{"formula": "hexagonal tungstic oxide", "sg": "P6/mmm", "xc": "GGA-PBEsol", "volume [Å³ per atom]": 15, "experimental value": "volume 14.99 Å³/atom (diffraction)"}
{"formula": "In2AlGaO6", "sg": "R3", "xc": "SevenNet-l3i5 (machine-learned potential)", "volume [Å³ per atom]": 11}
{"formula": "TaCoMo", "sg": "P3m1", "xc": "EAM (force field)", "volume [Å³ per atom]": 15}
{"formula": "rhombohedral antimony(III) selenide", "xc": "PBE+D4", "volume [Å³ per atom]": 26, "experimental value": "Sb2Se3 (Pnma): volume 26.92 Å³/atom (diffraction)"}
{"formula": "LaPd2As2", "sg": "I4/mmm", "xc": "LDA", "volume [Å³ per atom]": 19}
{"formula": "NbNiSi", "sg": "P42/mmc", "xc": "GGA-PBE", "volume [Å³ per atom]": 16}
{"formula": "Sn7Si", "sg": "I-42m", "xc": "LDA", "volume [Å³ per atom]": 25}
{"formula": "delta-MgB2H8", "xc": "PET-OMat-S+D3(BJ) (machine-learned potential)", "volume [Å³ per atom]": 8}